Calculated properties

alpha-SrAl₂O₄ / r²SCAN+rVV10 / lattice constant a: 5.154 angstrom / lattice parameter b: 8.771 angstrom / cell length c: 8.397 angstrom / unit-cell angle β: 93.52 deg [experimental value: a = 8.444, b = 8.822, c = 5.16 Å (298 K, powder diffraction, on the paper's own axes)]
YCd4O(BO3)3 (space group Cm) / HSE06 / lattice constant a: 7.929 angstrom / lattice parameter b: 15.769 angstrom / cell length c: 3.494 angstrom / unit-cell angle β: 100.18 deg
CaFe₄Sb₁₂ (space group Im3̄) / PBE+U / longitudinal sound speed: 3.61 km s⁻¹ / shear-wave speed: 2.12 km s⁻¹ / Debye temperature θ_D: 237 K
Cu2MnAl Heusler alloy (space group Fm-3m) / HSEsol / E_form: -0.22 eV atom⁻¹
CeRhAs (space group Pnma) / r²SCAN, at 300 K with vibrations / average volume per atom: 20.6 Å³/atom [experimental value: volume 19.92 Å³/atom (diffraction)]
corundum-type Mg₄Ta₂O₉ / LDA / static k value: 12.0 [experimental value: static permittivity 10 (ceramic, microwave frequency)]
orthorhombic PbBr₂ / MS2 / average volume per atom: 31.0 Å³/atom [experimental value: volume 30.34 Å³/atom (diffraction)]
ferroelectric LiNbO₃ / B3LYP / high-frequency dielectric constant ε_∞: 4.53 [experimental value: electronic permittivity 4.5 (single crystal, at 1060 nm, square of refractive index at 1.06 um)]
green phase BaYb₂CuO₅ / HSE06 / spin magnetic moment μ_S on the ytterbium atom: 0.98 μ_B / spin magnetic moment μ_S on the copper atom: 0.71 μ_B
Heusler Rh₂MnGe / MS2 / E_form: -0.56 eV atom⁻¹
hexagonal ReB2 (space group P63/mmc) / PBE0 / Debye temperature θ_D: 765 K [experimental value: Debye temperature 731 K (hexagonal ReB2 type, 295 K, from elastic constants, resonant ultrasound spectroscopy)]
Na₃Li(SO₄)₂·6H₂O (space group R3c) / LDA / elastic stiffness constant C33: 68.2 GPa / elastic stiffness constant C44: 16.6 GPa / elastic stiffness constant C66: 19.3 GPa